First-principles data

- Cs2RbBiF6 [Fm-3m]: BLYP cell volume per atom 24.6 Å3/atom [experimental value: volume = 22.96 Å³/atom (diffraction)]
- Hf2PtSe6 [R-3]: TASK calculated direct gap Eg,dir 1.561 eV
- PbHgBa [P6₃/mmc]: SCAN (remark: doubtful: it includes the strain energy of another functional's geometry) E_form -0.70 eV per atom
- BaKP [F4̄3m], ε_biax = +2.4% in the (110) plane, all other strains zero: rSCAN electron effective mass 0.26 m_0
- ordered PbS₀.₂₅Se₀.₅Te₀.₂₅ [Fmmm]: r2SCAN meta-GGA theoretical density 7.868 g/cm³, average nearest-neighbor distance ⟨dNN⟩ 3.036 Å
- Na3MnCl5 [I4/mcm]: r2SCAN meta-GGA electron effective mass 4.05 m_0
- ZrBaP₂ [R3̄m]: PET-MAD-S 1.6 (machine-learned potential) Voigt–Reuss–Hill shear modulus 50.67 GPa, Young's modulus (Voigt–Reuss–Hill average) 123.5 GPa, stiffness matrix element C11 134.4 GPa, stiffness matrix element C12 31.18 GPa, stiffness matrix element C13 45.57 GPa, stiffness matrix element C33 146.3 GPa
- MgScInSiO6 [R3], on the lattice of MgAlInSiO6: GGA-PBEsol electron effective mass 0.45 m_0